DFT results

We ran CAM-B3LYP on CsSnGaF6 (#1) (-3.6% uniaxial strain along [001]) and found that its energy difference ΔE with respect to the unstrained lattice is 1.187 meV per atom and its σ (uniaxial, tension positive) is -0.533 GPa.
When Ba2PtCuN (P4/mmm) is calculated with HSE06 (remark: doubtful: it includes the strain energy of another functional's geometry), the E_f is -0.4 eV atom⁻¹.
We ran HSE03 on ω-iron and found that its D(E) averaged from about 0.2 eV below to about 0.2 eV above EF is 0.459 states/eV per atom, its spin polarization P close to the Fermi level is -50.36 % and its highest spin moment of any atom is 3.272 μB. Measurements on Fe (fcc, Fm-3m) find an ordered moment of 0.7 μB (for Fe, metastable fcc phase).
We ran r2SCAN+rVV10 on Mg2PbSiPAs3 (#1) and found that its orientationally averaged effective hole mass (harmonic average) is 0.245 mₑ.
When Mg2SeTe (P3m1) is calculated with B1WC, the calculated lowest direct band-gap energy E_dir is 2.620 eV.
When Si7C (Pmm2) (-1.6% uniaxial strain along [100]) is calculated with HSE03, the energy difference ΔE with respect to the unstrained lattice is 2.629 meV per atom and the σ (uniaxial, tension positive) is -2.971 GPa.
When NiAs-type AlAs (P63/mmc) (+2.4% biaxial strain in the (0001) plane) is calculated with HSE06, the average volume per atom is 19 Å^3/atom. Measurements on unstrained AlAs (F-43m) find a volume of 22.67 Å³/atom (diffraction).
When RhB2 (#59) is calculated with TM, the E_f is -0.1 eV atom⁻¹.
We ran r2SCAN+D3(BJ)-ATM on Hf3TaN4 (#25) and found that its average volume per atom is 11 Å^3/atom.
We ran mBEEF on ScCuIn (#194) and found that its E_f is -0.4 eV atom⁻¹.
When Hf2TiMoN4 (#10) is calculated with r2SCAN, the E_f is -1.5 eV atom⁻¹.
When ordered Mg0.5Hg0.5Te (#115) (+1% biaxial strain in the (001) plane) is calculated with r2SCAN, the calculated lowest direct band-gap energy E_dir is 0.984 eV.
We ran r2SCAN+rVV10 on Na2TeI6 (P-31m) (remark: doubtful) and found that its me* is 0.72 mₑ.
We ran r2SCAN on ordered Ga0.2Al0.8P (#119) and found that its K0 is 91 GPa.
When MgCuZn2 (#123) is calculated with PBEsol (remark: without LO-TO splitting), the maximum zone-center phonon frequency (no LO-TO splitting) is 235 cm^-1.
We ran PBEsol on BeO2 (Pa-3) and found that its GH is 169.4 GPa, its aggregate Young's modulus Y (VRH) is 401.9 GPa, its elastic constant C11 is 363.8 GPa, its elastic constant C12 is 138.8 GPa and its elastic constant C44 is 222.8 GPa.